Calculated properties

At the HISS level, GeZr2S3Se3 (space group P3m1) (+1.5% biaxial strain in the (10-10) plane, other dimensions held) shows a theoretical energy gap of 0.79 eV.

At the PET-MAD-S 1.6 (machine-learned potential) level, MgHgTe2 (space group P3m1, #156) (under 3 GPa pressure) shows a κ_l,avg (300 K) of 1.130 W/(m K), a lattice thermal conductivity perpendicular to the c axis at 300 K of 1.284 W/(m K), a lattice thermal conductivity κ_L along c at 300 K of 0.821 W/(m K) and a directionally averaged lattice thermal conductivity at 300 K without isotope scattering of 1.134 W/(m K).

According to WC, wurtzite indium monoantimonide (space group P63mc, #186) has a cell volume per atom of 34.3 Å³ per atom. In experiments on InSb (F-43m), the volume is 34.12 Å³/atom (diffraction).

According to optPBE-vdW, rock-salt stannous selenide (space group Fm-3m, #225) (under uniaxial strain of -1.5% in the [111] direction) has a cell volume per atom of 28.2 Å³ per atom. As measured, unstrained SnSe (Fm-3m) has a volume of 27.27 Å³/atom (diffraction).

At the HSE level, Sb2InGaS6 (space group R3, #146) shows a theoretical energy gap of 1.46 eV.

At the GGA-PBEsol level, zirconium monotelluride (ZrTe) (space group P4/nmm, #129) shows a cell volume per atom of 23.8 Å³ per atom. In experiments on ZrTe (P-6m2), the volume is 23.68 Å³/atom (diffraction).

At the HSE level, Bi2TeS (space group R3m, #160) shows an E_f of 0.00 eV atom⁻¹.

At the MACE-MPA-0 (machine-learned potential) level, AgSbSe2S (space group Cmc21, #36) shows a cell volume per atom of 24.8 Å³ per atom.